Computed values

monoclinic ordered Hg0.25Zn0.75S [Cm] was studied in DFT (PBE), where its directionally averaged hole effective mass (harmonic mean) equals 0.385 m₀. trigonal Cd5HgS6 [P3m1] (+2.25% shear strain between [0001] and [11-20]) was studied in GLLB-SC, where its directionally averaged hole effective mass (harmonic mean) equals 0.418 m₀. monoclinic B2N6Sc3Y [Cm] (-3% biaxial strain in the (100) plane, other dimensions held) was studied in r2SCAN+rVV10, where its directionally averaged hole effective mass (harmonic mean) equals 1.435 m₀. rock-salt BaS [Fm-3m] was studied in DFT (r2SCAN), where its directionally averaged hole effective mass (harmonic mean) equals 0.629 m₀ and its melting temperature equals 2335 K. As measured, it has a melting point of 2500 K (CRC Handbook value). Within DFT (PBE), monoclinic AlN2O8Sc [C2] (remark: doubtful) is found to have a directionally averaged hole effective mass (harmonic mean) of 5.173 m₀. Within DFT (PBEsol), rhombohedral Ag2NbO6Ta [R-3] (-1% uniaxial strain along [0001]) is found to have a directionally averaged hole effective mass (harmonic mean) of 1.798 m₀, an E_strain of 0.617 meV/atom and a uniaxial normal stress (compression negative) of -1.499 GPa. InGaZnO4 [R3m] (+3% uniaxial strain along [0001], other dimensions held) was studied in DFT (PBEsol) (remark: doubtful), where its directionally averaged hole effective mass (harmonic mean) equals 0.951 m₀. monoclinic LuNbO4 (lutetium niobate) [P21] was studied in SCAN (remark: doubtful), where its directionally averaged hole effective mass (harmonic mean) equals 2.326 m₀.